DFT results

stishovite (SiO2), (0 0 1)-oriented surface, film thickness 4.0 Å by HSE06@PBE => calculated bandgap energy 3.8 eV; vs measured: bulk SiO2 (P42/mnm): optical gap = 8.75 eV (single crystal, 290 K, optical absorption threshold)
ordered TiSi0.75Ge0.25 [P2/m, no. 10], neutral vacancy on the Ti sublattice (VTi) (site 2 of 2), 32-site supercell by PBEsol => avg. 1NN radial relaxation around the defect (+ outward, − inward) -0.055 Å, maximum change in position of a host atom 0.113 Å
Ti4C3N [R-3m, no. 166] by PBE => mean atomic volume 10 A^3/atom
Ga3AsSb2 [Pm, no. 6] by PBEsol => unit-cell parameter a 7.329 Å, lattice parameter b 4.226 Å, c-axis length 10.33 Å
L12 Ni3Fe [Pm-3m], (111) surface, 8.1 Å film by PBEsol (remark: doubtful) => spin polarisation near the Fermi level -64.78 %
TaSe2, nanosheet by PBEsol (remark: doubtful) => average DOS within approximately ±0.4 eV of the Fermi level 0.643 states/eV per atom
ordered Al0.75Ga0.25As [Cm, no. 8] by PBEsol+D3 => mean atomic volume 23 A^3/atom
rutile GeO2 [P42/mnm], neutral Ge vacancy, 48-atom cell, O-rich by PBEsol+D3(BJ) (remark: doubtful: it includes the strain energy of another functional's geometry) => formation enthalpy 6.2 eV